CaRuPb$_2$O$_6$ (R$\bar{3}$)
functional: PET-OMat-S (machine-learned potential)
cell volume per atom: 14 Å³/atom

Cs$_2$Ca$_2$PAs (P4mm)
functional: MACE-MPA-0 (machine-learned potential)
cell volume per atom: 35 Å³/atom

Cu4Hf2Se5S (Pm)
functional: PET-OMat-S (machine-learned potential)
cell volume per atom: 21 Å³/atom

La$_3$Y$_3$P$_2$As$_4$ (C2), +1.5% uniaxial strain along [010]
functional: r2SCAN meta-GGA
cell volume per atom: 27 Å³/atom

MnNi$_2$In$_3$ (P4/mmm), at 4.5 GPa
functional: r2SCAN meta-GGA
cell volume per atom: 15 Å³/atom

Ba2Sr2SiGe (P-4m2)
functional: r2SCAN meta-GGA
cell volume per atom: 40 Å³/atom

Sb$_2$Te$_3$ (R$\bar{3}$c)
functional: r2SCAN meta-GGA
cell volume per atom: 36 Å³/atom
measured: Sb2Te3 (R-3m): volume = 31.24 Å³/atom (diffraction)

Ru$_8$Ga (I4/mmm)
functional: HSEsol
cell volume per atom: 13 Å³/atom

InBiSb$_2$S$_3$Te$_3$ (Pm)
functional: PET-MAD-S 1.6+D3(BJ) (machine-learned potential)
cell volume per atom: 29 Å³/atom

Hf$_3$Ti$_3$CoSeS (P$\bar{6}$)
functional: HISS+SOC
cell volume per atom: 16 Å³/atom

Sr$_4$Al$_5$Ga (Amm2)
functional: HSE06 hybrid DFT
cell volume per atom: 30 Å³/atom

Pb$_2$CdO$_2$I$_2$ (C2/m)
functional: DFT-LDA
cell volume per atom: 24 Å³/atom